r2SCAN predicts that CuAl5 (P-3m1, no. 164) has a volume of 15.1 Å³/atom.

r2SCAN+rVV10 gives BaHfTi2O7 (Imma) a volume of 12.2 Å³/atom.

CHGNet 0.3.0 (machine-learned potential) predicts that hcp Tc (at p = 10 GPa) has a volume of 14.2 Å³/atom. In the lab, Tc (P63/mmc) at ambient pressure shows a volume of 14.30 Å³/atom (diffraction).

LDA gives HfNbV2O8 (P2/m, no. 10) (+4.5% (001) biaxial strain) a volume of 11.0 Å³/atom.

SevenNet-0 (machine-learned potential) gives η2-AlCu a volume of 14.0 Å³/atom. Measurements on it find a volume of 14.03 Å³/atom (diffraction).

EAM (force field) predicts that Ni3CuAl4 (R-3m, no. 166) (-1% (0001) biaxial strain) has a volume of 13.2 Å³/atom.

optB88-vdW predicts that face-centered cubic Ru has a volume of 13.9 Å³/atom. In experiments on Ru (P63/mmc), the volume is 13.57 Å³/atom (diffraction).

PET-MAD-S 1.6 (machine-learned potential) gives TiWO5 (Pmn2_1, no. 31) a volume of 13.1 Å³/atom.